Relaxed structures from a DFT study of Co on Ti's site in SrTiO3 (Pm-3m)

They can include metastable forms and reference structures, such as a clean host or a free molecule. Learned potentials proposed many of the starting structures, and made any amorphous part.

A periodic cell (CoO36Sr12Ti11, charge +3, atomic moments summing to 1.9 μB), relaxed in r2SCAN with forces of up to 0.29 eV/Å left:
60
Lattice="3.9067 7.8133 3.9067 3.9067 3.9067 -7.8133 -3.9067 7.8133 -3.9067" pbc="T T T"
Ti 1.951 9.62 -9.767
O 1.434 12.099 -9.756
O 2.074 13.788 -7.857
O 2.05 5.837 -7.787
O -1.95 9.77 -7.796
O 1.966 9.838 -7.849
Sr 3.92 11.721 -7.783
Sr 3.914 15.63 -7.795
Sr -0.064 11.656 -7.684
O 1.971 3.912 -5.856
Ti 1.795 5.829 -5.867
O -0.005 5.886 -5.863
O 2.128 7.763 -5.886
O 5.749 7.752 -5.866
O 0.022 9.712 -5.878
Ti 1.958 9.748 -5.875
O 3.921 9.795 -5.855
Ti 5.819 9.809 -5.875
O 1.968 11.729 -5.878
O 0.008 13.671 -5.883
Ti 1.955 13.681 -5.869
O 3.92 17.56 -5.855
O 4.308 5.332 -5.843
Ti -1.975 9.757 -5.841
Ti 5.857 13.631 -5.85
O 3.942 13.691 -5.801
O 1.951 15.64 -5.834
Sr 0.028 11.747 -3.953
O -1.977 5.934 -3.882
O 2.018 5.876 -3.944
Sr 0.02 7.833 -3.942
Sr 3.917 7.83 -3.867
O 5.865 9.744 -3.917
O 1.93 9.773 -3.904
O -1.853 9.861 -3.857
Sr 3.862 11.708 -3.925
O 1.948 13.675 -3.904
Sr 3.846 15.622 -3.9
O 1.901 3.933 -1.975
Ti 1.95 5.888 -1.968
O -0.05 6.048 -1.99
O -0.062 9.682 -1.955
Ti 2.058 9.77 -1.952
O 3.909 9.798 -1.957
Ti 5.913 9.771 -1.952
Co -1.77 9.932 -1.953
O -0.028 13.621 -1.964
O 0.011 1.942 -1.935
O -1.885 3.914 -1.95
O 1.985 7.842 -1.946
O 1.921 11.719 -1.924
Ti 1.869 13.667 -1.949
O 1.923 15.621 -1.935
Sr 0.022 3.913 -0.028
O 1.94 5.839 -0.007
Sr 3.932 7.811 -0.024
O 1.934 9.77 0.012
Sr 3.927 11.681 0.002
O 1.962 7.799 1.94
Sr 3.843 7.748 3.805

A periodic cell (CoO36Sr12Ti11, charge +3, atomic moments summing to 3.8 μB), relaxed in r2SCAN with forces of up to 0.38 eV/Å left:
60
Lattice="3.9067 7.8133 3.9067 3.9067 3.9067 -7.8133 -3.9067 7.8133 -3.9067" pbc="T T T"
O 1.408 12.066 -9.766
O 2.081 5.86 -7.79
O 1.979 9.841 -7.848
Sr 3.916 11.721 -7.772
O 2.046 13.713 -7.777
Sr 3.909 15.628 -7.785
Sr -0.058 11.662 -7.67
O 1.998 3.916 -5.88
Ti 1.809 5.834 -5.871
O 0.013 5.881 -5.859
O 2.135 7.766 -5.878
O 5.752 7.771 -5.852
Ti -1.989 9.737 -5.855
O 0.026 9.71 -5.893
Ti 1.951 9.752 -5.878
Ti 5.813 9.823 -5.87
Ti 1.951 13.678 -5.882
O 3.926 17.533 -5.863
O 4.325 5.328 -5.845
O 3.912 9.801 -5.838
O 1.962 11.716 -5.84
Ti 5.847 13.635 -5.849
O 3.949 13.704 -5.771
O 1.941 15.634 -5.832
Sr 0.023 7.819 -3.959
Sr 0.036 11.754 -3.97
O 1.966 1.98 -3.921
O 2.038 5.873 -3.943
O -1.974 5.953 -3.88
Sr 3.909 7.837 -3.855
O 5.866 9.732 -3.922
O -1.873 9.826 -3.929
O 1.909 9.755 -3.884
Sr 3.855 11.708 -3.929
O 1.952 13.664 -3.878
Sr 3.843 15.617 -3.904
O -1.869 3.922 -1.962
O 1.892 3.939 -1.971
Ti -1.952 5.721 -1.964
Ti 1.949 5.879 -1.969
O -0.047 6.065 -1.991
O 3.913 9.81 -1.955
Co -1.755 9.954 -1.982
O -0.029 13.625 -1.964
Ti 1.867 13.655 -1.963
O 1.936 15.621 -1.963
O 3.901 5.858 -1.935
O 1.98 7.843 -1.929
O -0.053 9.76 -1.946
Ti 2.067 9.77 -1.949
Ti 5.919 9.767 -1.943
O 1.939 11.723 -1.91
Sr 0.011 3.919 -0.047
O 1.914 5.827 0.007
Sr 3.928 7.804 -0.02
O 1.907 9.772 0.008
Sr 3.925 11.686 0.005
O 1.954 7.81 1.948
O 3.913 9.744 1.924
Sr 3.843 7.747 3.79

A periodic cell (CoO78Sr26Ti25, charge +3, atomic moments summing to 1.9 μB), relaxed in r2SCAN:
130
Lattice="11.72 3.9067 0 0 11.72 -3.9067 3.9067 0 11.72" pbc="T T T"
O 0.007 5.897 -1.957
O 5.763 7.842 -1.953
Ti 1.945 9.611 -1.955
Ti 5.847 9.79 -1.961
O 7.792 9.751 -1.956
Ti 9.761 9.765 -1.961
O 3.831 9.996 -1.955
O 5.891 11.745 -1.951
O 7.81 13.704 -1.954
Ti 9.811 13.666 -1.957
O 11.722 13.655 -1.952
O 2.022 7.82 -1.942
O 9.739 11.725 -1.946
Sr 11.713 7.825 -0.053
O 5.833 1.96 0.008
Sr 3.929 3.911 -0.044
Sr 7.794 3.89 -0.046
O 1.956 5.825 -0.003
O 9.841 5.84 0.023
O 5.855 5.863 0.005
Sr 3.927 7.813 0.003
Sr 7.777 7.832 -0.038
O 9.765 9.74 -0.002
O 5.841 9.764 -0.001
O 1.935 9.852 -0.035
Sr 3.942 11.729 0.047
Sr 7.826 11.693 0.011
Sr 11.671 11.697 0.013
O 9.757 13.664 -0.002
O 2.04 2.06 0.053
O 3.835 1.852 1.942
Co 2.121 2.116 1.95
O 9.768 3.906 1.947
Ti 1.917 5.956 1.944
O 9.988 7.725 1.949
O 1.987 7.81 1.906
O 7.827 9.636 1.943
Ti 1.951 9.816 1.947
O 11.732 9.799 1.947
O 11.718 13.634 1.945
O 1.419 0.37 1.95
Ti 5.968 1.952 1.952
O 1.825 3.835 1.953
O 5.822 3.894 1.96
O 12.106 5.307 1.957
O 3.872 5.782 1.95
Ti 9.6 5.823 1.95
Ti 5.764 5.853 1.955
O 7.804 5.892 1.951
O 5.787 7.79 1.958
Ti 9.763 9.724 1.954
O 3.899 9.781 1.953
Ti 5.852 9.751 1.955
O 5.898 11.7 1.954
O 9.736 11.682 1.952
Ti 9.751 13.645 1.963
O 5.829 1.956 3.905
O 2.065 2.055 3.851
O 1.953 5.845 3.887
O 9.845 5.833 3.87
O 5.859 5.863 3.905
Sr 3.904 7.836 3.927
Sr 7.786 7.822 3.94
O 9.76 9.735 3.899
O 5.866 9.767 3.914
Sr 3.904 11.719 3.902
Sr 7.812 11.7 3.903
Sr 11.694 11.726 3.915
O 9.768 13.657 3.903
O 13.656 13.669 3.885
Sr 11.648 3.839 4.032
Sr 3.923 3.922 3.954
Sr 7.802 3.882 3.95
Sr 11.721 7.832 3.954
O 13.661 3.918 5.839
O 7.828 5.856 5.83
O 11.741 5.862 5.827
O 3.898 9.766 5.844
O 13.669 11.717 5.837
Ti 9.758 13.67 5.85
Ti 13.652 13.66 5.843
O 3.918 1.929 5.89
Ti 5.86 1.945 5.867
O 7.809 1.952 5.856
O 5.862 3.902 5.874
O 9.774 3.895 5.871
O 3.91 5.864 5.856
Ti 5.859 5.855 5.862
Ti 9.772 5.857 5.856
Ti 13.676 5.882 5.856
O 5.863 7.821 5.891
O 9.764 7.804 5.855
O 13.685 7.82 5.875
Ti 5.859 9.757 5.864
O 7.805 9.763 5.867
Ti 9.764 9.762 5.857
O 11.717 9.757 5.856
Ti 13.67 9.767 5.856
O 5.861 11.729 5.888
O 9.759 11.715 5.855
O 11.711 13.667 5.865
Sr 15.553 15.563 7.679
O 5.87 1.937 7.836
Sr 3.898 3.899 7.805
Sr 7.828 3.895 7.798
Sr 11.711 3.913 7.823
O 5.871 5.876 7.812
O 9.792 5.87 7.807
O 13.672 5.863 7.798
Sr 3.879 7.782 7.78
Sr 7.839 7.788 7.78
Sr 11.714 7.821 7.812
O 5.833 9.847 7.847
O 9.746 9.77 7.815
O 13.669 9.784 7.81
Sr 7.843 11.723 7.759
Sr 11.728 11.705 7.797
O 13.667 13.665 7.806
O 5.843 3.905 9.734
O 13.65 3.911 9.744
O 3.916 1.949 9.778
Ti 5.864 1.926 9.762
O 7.816 1.963 9.753
O 9.783 3.913 9.759
Ti 5.863 5.777 9.754
O 7.812 5.829 9.761
Ti 9.754 5.864 9.762
O 11.721 5.907 9.798
Ti 13.669 5.867 9.762
O 13.689 7.816 9.755

A periodic cell (CoO36Sr12Ti11, charge +3, net moment 2 μB), relaxed in HSE06 with forces of up to 0.20 eV/Å left:
60
Lattice="3.9067 7.8133 3.9067 3.9067 3.9067 -7.8133 -3.9067 7.8133 -3.9067" pbc="T T T"
O 0.012 9.752 -9.759
O 1.428 12.112 -9.752
O 1.965 9.83 -7.851
O 2.064 13.802 -7.866
O 2.044 5.834 -7.787
O -1.946 9.774 -7.782
Sr 3.911 11.732 -7.784
Sr 3.897 15.612 -7.798
Sr -0.063 11.662 -7.668
Ti 1.765 5.829 -5.87
O -0.007 5.878 -5.862
O 5.749 7.749 -5.869
O 2.104 7.768 -5.887
O 0.032 9.729 -5.87
Ti 1.947 9.749 -5.872
Ti -1.988 9.754 -5.869
O 3.927 9.789 -5.861
Ti 5.804 9.817 -5.883
O 1.974 11.739 -5.886
Ti 5.846 13.62 -5.855
O 0.013 13.675 -5.887
O 1.967 3.908 -5.847
O 4.342 5.297 -5.842
O -1.968 7.811 -5.833
Ti 1.951 13.686 -5.843
O 3.951 13.689 -5.805
O 1.954 15.647 -5.829
Sr 0.012 11.738 -3.958
O -1.984 5.922 -3.882
O 2.011 5.879 -3.947
Sr 0.016 7.845 -3.947
Sr 3.938 7.823 -3.873
O 1.943 9.777 -3.904
O 5.872 9.758 -3.913
Sr 3.855 11.71 -3.926
O 1.947 13.678 -3.914
Sr 3.843 15.623 -3.893
O -1.857 9.875 -3.846
O 1.907 3.942 -1.973
Ti -1.943 5.684 -1.951
Ti 1.955 5.894 -1.97
O -0.052 6.035 -1.992
O 1.979 7.844 -1.957
O -0.085 9.671 -1.957
Ti 2.094 9.767 -1.953
O 3.905 9.795 -1.95
Ti 5.94 9.773 -1.97
Co -1.762 9.926 -1.954
O -0.023 13.633 -1.964
O 0.017 1.943 -1.93
O -1.888 3.908 -1.947
O 1.917 11.722 -1.926
Ti 1.844 13.658 -1.938
Sr 0.043 3.906 -0.024
O 1.943 5.855 -0.011
Sr 3.933 7.811 -0.025
O 1.94 9.767 0.016
Sr 3.933 11.68 0.005
O 1.959 7.791 1.946
Sr 3.848 7.762 3.792

A periodic cell (CoO36Sr12Ti11, charge +2, net moment 3 μB), relaxed in HSE06 with forces of up to 0.21 eV/Å left:
60
Lattice="3.9067 7.8133 3.9067 3.9067 3.9067 -7.8133 -3.9067 7.8133 -3.9067" pbc="T T T"
O 0.015 9.783 -9.768
O 1.884 11.913 -9.76
O 1.854 15.424 -9.774
O 1.993 13.68 -7.851
O 1.969 5.859 -7.82
O -1.947 9.773 -7.799
O 1.955 9.802 -7.835
Sr 0.013 11.715 -7.764
Sr 3.874 11.771 -7.842
Sr 3.873 15.558 -7.838
O 2.037 3.932 -5.871
Ti 1.813 5.866 -5.857
O 4.024 5.857 -5.855
O 2.039 7.782 -5.879
O 0.012 9.729 -5.869
Ti -1.952 9.765 -5.886
Ti 1.954 9.767 -5.86
O 3.922 9.754 -5.853
Ti 5.824 9.867 -5.876
O 1.961 11.712 -5.855
Ti 5.856 13.673 -5.856
Ti 1.953 13.666 -5.83
O 3.92 13.671 -5.838
O 1.966 15.642 -5.848
Sr 0.022 3.89 -3.902
O -1.965 5.908 -3.898
O 1.956 5.867 -3.917
Sr -3.882 7.838 -3.93
Sr 3.921 7.808 -3.868
Sr -0.024 7.865 -3.881
O 5.86 9.728 -3.915
O -1.918 9.751 -3.872
O 1.953 9.757 -3.898
Sr -0.022 11.674 -3.909
Sr 3.874 11.73 -3.906
O 1.945 13.667 -3.925
Sr 3.872 15.623 -3.896
O -0.008 1.96 -1.951
O -1.943 3.934 -1.957
O 1.94 3.91 -1.958
O -0.026 5.923 -1.966
Ti 1.959 5.87 -1.958
O 3.906 5.864 -1.968
Co -1.904 9.76 -1.953
O -0.084 9.775 -1.961
Ti 5.931 9.763 -1.986
O -0.033 13.592 -1.955
O 3.903 13.67 -1.957
O 1.911 15.606 -1.973
Ti -1.939 5.761 -1.947
O 1.952 7.827 -1.929
Ti 2.041 9.77 -1.948
O 3.898 9.802 -1.946
O 1.941 11.719 -1.94
Ti 1.866 13.663 -1.92
Sr 0.029 3.903 -0.03
O 1.948 5.815 0.019
Sr 3.93 7.821 -0.024
O 1.944 9.77 0.013
O 1.965 7.786 1.952

A periodic cell (CoO36Sr12Ti11, charge +1, net moment 2 μB), relaxed in HSE06 with forces of up to 0.12 eV/Å left:
60
Lattice="3.9067 7.8133 3.9067 3.9067 3.9067 -7.8133 -3.9067 7.8133 -3.9067" pbc="T T T"
O 1.947 7.84 -9.771
Ti 1.956 9.679 -9.761
O 0.016 9.822 -9.771
O 1.941 15.42 -9.775
O 1.953 9.814 -7.834
Sr 0.014 11.747 -7.827
Sr 3.872 11.753 -7.846
O 1.954 13.682 -7.844
Sr 3.871 15.587 -7.846
O 3.936 5.846 -5.86
O 0.004 5.868 -5.859
Ti 1.937 5.867 -5.862
O 1.95 7.815 -5.887
O 3.925 9.721 -5.861
Ti -1.956 9.773 -5.875
O -0.005 9.772 -5.864
Ti 1.95 9.766 -5.857
O 1.978 11.717 -5.856
O 0.005 13.666 -5.857
O 3.919 13.667 -5.858
Ti 5.859 13.673 -5.86
Ti 1.954 13.666 -5.844
O 1.979 15.627 -5.847
O 1.956 1.959 -3.902
O -1.957 5.914 -3.891
O 1.949 5.867 -3.912
Sr -0.015 7.841 -3.892
Sr 3.92 7.785 -3.921
Sr -3.874 7.852 -3.873
O 5.863 9.712 -3.923
O -1.955 9.757 -3.878
O 1.957 9.758 -3.903
Sr -0.016 11.692 -3.894
Sr 3.885 11.726 -3.886
O 1.95 13.666 -3.912
O 5.858 13.676 -3.919
Sr 3.885 15.619 -3.885
O 1.928 3.909 -1.959
O -0.02 5.905 -1.953
Ti 1.954 5.859 -1.956
Co -1.954 9.766 -1.954
O -0.03 9.78 -1.954
Ti 1.967 9.758 -1.951
O 3.902 9.758 -1.955
Ti 5.873 9.766 -1.969
O 5.844 11.718 -1.978
O 1.927 15.625 -1.968
O 1.956 7.81 -1.927
O -1.942 8.018 -1.946
O 1.969 11.721 -1.93
O -0.017 13.617 -1.95
Ti 1.937 13.672 -1.937
Sr 0.033 3.872 0.033
O 1.953 5.811 0.02
Sr 3.926 7.819 -0.021
O 1.954 9.763 0.011
Sr 3.926 11.712 -0.02
Ti 1.948 5.946 1.948
O 3.894 9.772 1.95
O 1.958 7.785 1.956

A periodic cell (CoO36Sr12Ti11, net moment 1 μB), relaxed in HSE06:
60
Lattice="3.9067 7.8133 3.9067 3.9067 3.9067 -7.8133 -3.9067 7.8133 -3.9067" pbc="T T T"
O 1.936 7.834 -9.766
Ti 1.945 9.746 -9.762
O -0.008 9.788 -9.758
Co 1.947 13.671 -9.767
O 1.935 15.548 -9.77
O 1.941 13.674 -7.871
Sr -0.004 7.811 -7.807
O 1.947 9.785 -7.82
Sr 0.032 11.746 -7.84
Sr 3.859 11.748 -7.847
Sr 3.859 15.594 -7.847
O 3.924 5.845 -5.869
Ti 1.979 5.866 -5.858
O 1.952 7.809 -5.873
Ti -1.952 9.77 -5.858
O -0.014 9.758 -5.861
Ti 1.958 9.765 -5.853
O 3.897 9.756 -5.854
O 1.947 11.722 -5.87
Ti 1.944 13.668 -5.855
O 3.903 13.667 -5.872
Ti 5.855 13.67 -5.859
O 1.954 15.624 -5.871
O -1.969 5.876 -3.904
O 1.954 5.857 -3.911
Sr -3.87 7.839 -3.874
Sr -0.038 7.839 -3.877
Sr 3.937 7.789 -3.932
O 5.854 9.749 -3.913
O -1.957 9.763 -3.855
O 1.934 9.767 -3.907
Sr -0.04 11.69 -3.876
Sr 3.903 11.718 -3.898
O 1.953 13.68 -3.924
O 5.843 13.67 -3.911
O -0.011 5.867 -1.965
Ti 1.944 5.861 -1.957
O 3.902 5.864 -1.957
O -1.951 7.889 -1.954
Ti 1.924 9.759 -1.952
O 3.891 9.761 -1.959
Ti 5.853 9.77 -1.956
O 1.951 11.722 -1.95
O 5.839 11.716 -1.96
O -0.016 13.65 -1.966
O 3.896 13.678 -1.95
O -0.015 1.959 -1.942
O 1.942 3.902 -1.948
O 1.936 7.812 -1.945
O -0.036 9.777 -1.946
Ti 1.96 13.668 -1.945
O 1.93 15.627 -1.947
Sr 0.036 3.879 0.033
O 1.941 5.839 0.001
Sr 3.903 7.814 -0.004
O 1.953 9.769 0.004
O 5.84 9.758 0.012
Sr 3.905 11.717 -0.006
Ti 1.958 5.875 1.951
O 1.95 7.792 1.95

A periodic cell (CoO36Sr12Ti11, charge -1), relaxed in HSE06 with forces of up to 0.19 eV/Å left:
60
Lattice="3.9067 7.8133 3.9067 3.9067 3.9067 -7.8133 -3.9067 7.8133 -3.9067" pbc="T T T"
O -0.006 9.768 -9.762
Ti 1.943 9.806 -9.774
O 1.95 15.618 -9.765
O 1.957 9.768 -7.81
Sr 0.026 11.74 -7.846
Sr 3.879 11.749 -7.84
O 1.946 13.677 -7.822
Sr 3.881 15.604 -7.837
O 1.952 3.905 -5.858
O 0.006 5.863 -5.861
Ti 2.003 5.861 -5.857
O 3.913 5.858 -5.857
O 1.961 7.813 -5.86
O 0.002 9.763 -5.861
Ti 1.953 9.765 -5.863
O 3.903 9.767 -5.856
O 1.955 11.718 -5.859
Ti 1.949 13.668 -5.912
O 3.907 13.67 -5.862
O 1.954 15.626 -5.859
Ti -1.949 9.77 -5.809
O 1.949 1.95 -3.9
O 1.957 5.862 -3.906
Sr -3.878 7.833 -3.88
Sr -0.038 7.835 -3.884
Sr 3.937 7.789 -3.929
O -1.95 9.767 -3.899
O 1.951 9.767 -3.909
O 5.858 9.764 -3.905
Sr -0.032 11.694 -3.88
Sr 3.915 11.722 -3.9
O 1.955 13.673 -3.913
O 5.861 13.671 -3.907
Sr 3.909 15.626 -3.912
O 0 1.955 -1.952
O -1.955 3.909 -1.955
O 1.952 3.908 -1.953
O 0.003 5.861 -1.955
Ti 1.95 5.858 -1.953
O 3.905 5.863 -1.952
O -1.951 7.818 -1.952
O 1.945 7.811 -1.952
Co -1.955 9.763 -1.954
O -0.009 9.773 -1.957
Ti 1.9 9.761 -1.955
O 3.899 9.765 -1.955
O 1.952 11.72 -1.959
O 0.005 13.666 -1.961
Ti 1.974 13.674 -1.97
O 1.952 15.627 -1.958
Ti 5.838 9.766 -1.935
Sr 0.025 3.878 0.024
O 1.949 5.858 -0.005
Sr 3.903 7.815 0.005
O 1.953 9.768 0.001
Sr 3.901 11.721 -0.006
O 1.954 13.672 -0.002
Ti 1.961 5.818 1.958
O 1.954 7.808 1.954
Ti 1.953 9.766 1.954

A periodic cell (CoO36Sr12Ti11, charge -2, net moment 3 μB), relaxed in HSE06 with forces of up to 0.20 eV/Å left:
60
Lattice="3.9067 7.8133 3.9067 3.9067 3.9067 -7.8133 -3.9067 7.8133 -3.9067" pbc="T T T"
O 1.926 7.785 -9.576
Sr 3.91 7.804 -7.79
O 1.955 9.939 -7.8
Sr 0.015 11.728 -7.842
Sr 3.889 15.615 -7.826
O 1.961 13.461 -7.721
O 1.968 7.819 -6.039
O 1.975 15.624 -6.043
O -0.018 5.901 -5.857
Ti 1.999 5.864 -5.853
O 0.007 9.735 -5.874
Ti 1.958 9.777 -5.867
O 3.895 9.831 -5.873
Ti 1.949 13.665 -5.906
O 3.901 17.587 -5.863
O 3.825 5.82 -5.845
Ti 5.868 9.735 -5.835
Ti -1.949 9.784 -5.816
O 3.906 13.638 -5.834
O 1.901 3.901 -5.665
O -1.976 7.81 -5.678
O 5.825 7.909 -5.663
O 1.902 11.707 -5.637
O -1.963 9.975 -3.999
O 1.925 6.058 -3.899
Sr -3.89 7.827 -3.894
Sr -0.003 7.825 -3.906
Sr 3.909 7.806 -3.908
O 1.98 9.565 -3.915
O 5.861 9.984 -3.902
Sr -0.015 11.716 -3.878
Sr 3.913 11.727 -3.908
O 5.86 13.485 -3.906
O 1.946 13.858 -3.884
Sr 3.907 15.628 -3.916
O 1.959 17.39 -3.93
O 2.003 3.914 -2.178
O -1.921 7.715 -2.151
O 2.004 11.72 -2.148
O -0.002 1.984 -1.98
Ti -1.962 5.89 -1.979
O 3.923 9.719 -1.957
Co -1.954 9.766 -1.954
O 0.08 9.801 -1.969
Ti 1.907 9.771 -1.962
O 0.003 13.662 -1.951
Ti 1.975 13.681 -1.98
O 0.01 5.792 -1.941
Ti 1.948 5.858 -1.946
O 3.897 5.886 -1.941
Ti 5.838 9.767 -1.926
O 1.936 7.801 -1.776
O 1.95 5.684 -0.014
Sr -0.004 7.825 -0.024
Sr 3.905 7.815 0.008
O 1.952 9.951 -0.001
Sr 3.899 11.716 0.001
O 1.95 13.453 -0.005
O 1.978 7.838 1.762
Ti 1.954 9.766 1.953

A periodic cell (CoO36Sr12Ti11, charge -3, net moment 2 μB), relaxed in HSE06 with forces of up to 0.15 eV/Å left:
60
Lattice="3.9067 7.8133 3.9067 3.9067 3.9067 -7.8133 -3.9067 7.8133 -3.9067" pbc="T T T"
O 1.94 7.79 -9.557
Sr 3.917 7.798 -7.785
O 1.958 9.959 -7.813
Sr 0.028 11.738 -7.847
Sr 3.894 15.618 -7.822
O 1.966 13.447 -7.716
O 1.953 7.815 -6.06
O 1.963 15.621 -6.058
Ti 1.986 5.871 -5.85
O 0.005 9.748 -5.875
Ti 1.956 9.774 -5.863
O 3.905 9.809 -5.876
Ti 1.947 13.664 -5.895
O 3.905 17.567 -5.861
O 3.816 5.839 -5.848
Ti 5.863 9.742 -5.845
Ti -1.945 9.789 -5.829
O 3.911 13.656 -5.83
O -1.963 7.806 -5.661
O 1.918 3.894 -5.647
O 5.847 7.913 -5.639
O 1.918 11.713 -5.622
O -1.967 9.987 -4.005
O 1.919 6.071 -3.9
Sr -3.896 7.826 -3.901
Sr -0.022 7.843 -3.886
Sr 3.928 7.791 -3.927
O 1.984 9.551 -3.915
O 5.864 9.998 -3.908
Sr -0.027 11.711 -3.874
Sr 3.911 11.723 -3.908
O 5.855 13.461 -3.913
O 1.945 13.879 -3.884
Sr 3.91 15.629 -3.915
O 1.957 17.365 -3.928
O 1.985 3.904 -2.194
O -1.943 7.711 -2.175
O 1.987 11.721 -2.165
Ti -1.957 5.885 -1.97
Ti 1.951 5.864 -1.952
O 3.926 9.738 -1.953
Co -1.954 9.767 -1.954
O 0.088 9.779 -1.967
Ti 1.919 9.77 -1.965
O -0.001 13.68 -1.951
Ti 1.972 13.684 -1.974
O 3.885 13.69 -1.955
O -0.001 5.811 -1.937
O 3.899 5.873 -1.94
Ti 5.841 9.77 -1.931
O 1.949 7.804 -1.756
O 1.948 5.665 -0.001
Sr -0.009 7.834 -0.027
Sr 3.901 7.819 0.005
O 1.956 9.974 0.007
Sr 3.9 11.724 -0.001
O 1.946 13.434 0.003
O 1.965 7.831 1.744
O 3.9 9.778 1.926
Ti 1.955 9.766 1.953

A periodic cell (CoO36Sr12Ti11, charge -1, net moment 4 μB), relaxed in HSE06 with forces of up to 0.12 eV/Å left:
60
Lattice="3.9067 7.8133 3.9067 3.9067 3.9067 -7.8133 -3.9067 7.8133 -3.9067" pbc="T T T"
Sr 0.012 11.731 -11.706
Ti 1.942 9.787 -9.768
Sr 3.919 7.8 -7.799
O 1.942 9.745 -7.803
O -1.955 9.755 -7.8
Sr 0.012 11.732 -7.834
O 1.947 13.672 -7.831
Ti 1.98 5.862 -5.856
O 3.837 5.855 -5.863
O 5.857 7.883 -5.86
Ti 1.962 9.763 -5.861
O 3.9 9.792 -5.872
O 1.94 11.723 -5.874
Ti 1.946 13.671 -5.874
O 3.9 13.666 -5.885
O 1.95 15.621 -5.878
O 5.853 15.608 -5.857
O 3.896 17.563 -5.854
O -1.951 7.818 -5.842
O 1.939 7.82 -5.847
Ti -1.948 9.768 -5.847
O -0.002 9.769 -5.843
O 1.931 5.85 -3.899
Sr -0.016 7.823 -3.891
Sr 3.92 7.802 -3.923
O -1.948 9.767 -3.889
O 1.975 9.776 -3.915
O 5.862 9.789 -3.903
Sr -0.014 11.707 -3.888
Sr 3.912 11.72 -3.908
O 1.954 13.683 -3.92
O 5.829 13.672 -3.906
Sr 3.91 15.625 -3.911
Ti 1.942 5.862 -1.953
O 3.907 5.857 -1.97
O -1.952 7.743 -1.954
O 1.966 7.805 -1.967
Co -1.954 9.766 -1.954
O 0.068 9.771 -1.951
Ti 1.925 9.763 -1.959
O 3.924 9.751 -1.954
Ti 5.844 9.77 -1.95
O 1.979 11.727 -1.966
O 0.009 13.689 -1.959
Ti 1.967 13.668 -1.957
O 3.888 13.688 -1.953
O 0.006 1.959 -1.929
O 1.965 3.902 -1.94
O 0.006 5.833 -1.942
O 5.833 11.712 -1.941
O 1.963 5.88 -0.011
Sr -0.014 7.825 -0.015
Sr 3.902 7.813 0.004
O 1.983 9.767 -0.001
Sr -0.014 11.707 -0.015
Sr 3.9 11.719 0.001
O 1.95 13.65 -0.004
Ti 1.962 5.839 1.954
O 1.96 7.831 1.95
Ti 1.952 9.766 1.953

A periodic cell (CoO36Sr12Ti11, charge -2, net moment 1 μB), relaxed in HSE06 with forces of up to 0.19 eV/Å left:
60
Lattice="3.9067 7.8133 3.9067 3.9067 3.9067 -7.8133 -3.9067 7.8133 -3.9067" pbc="T T T"
O 1.94 7.783 -9.579
Sr 3.918 7.805 -7.791
O 1.961 9.927 -7.8
Sr 0.022 11.727 -7.839
Sr 3.882 15.617 -7.832
O 1.959 13.471 -7.722
O 1.974 7.811 -6.035
O 1.957 15.626 -6.038
O -0.003 5.875 -5.859
Ti 2.023 5.866 -5.852
O 0.008 9.735 -5.885
Ti 1.958 9.779 -5.864
O 3.89 9.823 -5.861
Ti 1.949 13.668 -5.91
O 3.902 17.566 -5.862
O 3.873 5.835 -5.844
Ti 5.868 9.734 -5.836
Ti -1.948 9.786 -5.813
O 3.905 13.651 -5.823
O 1.932 3.902 -5.667
O -1.959 7.806 -5.682
O 5.836 7.908 -5.678
O 1.906 11.707 -5.643
O -1.961 9.963 -3.998
O 1.945 6.053 -3.902
Sr -3.884 7.826 -3.889
Sr -0.014 7.829 -3.893
Sr 3.92 7.804 -3.92
O 1.96 9.568 -3.913
O 5.861 9.978 -3.901
Sr -0.023 11.718 -3.881
Sr 3.913 11.725 -3.902
O 5.878 13.486 -3.902
O 1.949 13.853 -3.88
Sr 3.912 15.626 -3.914
O 1.955 17.392 -3.933
O 1.997 3.912 -2.173
O -1.932 7.716 -2.136
O 1.972 11.716 -2.145
O 0.014 5.799 -1.953
Ti -1.962 5.892 -1.978
O 3.908 9.745 -1.954
Co -1.954 9.766 -1.953
O 0.032 9.787 -1.97
Ti 1.883 9.773 -1.963
O 0.003 13.683 -1.951
Ti 1.979 13.686 -1.981
Ti 1.948 5.86 -1.949
O 3.895 5.885 -1.929
Ti 5.834 9.766 -1.925
O 1.929 7.808 -1.779
O 1.944 5.695 -0.014
Sr -0.012 7.824 -0.023
Sr 3.901 7.818 0.005
O 1.933 9.948 -0.005
Sr 3.899 11.719 -0.005
O 1.95 13.457 -0.006
O 1.964 7.84 1.765
O 3.906 9.782 1.916
Ti 1.954 9.766 1.953
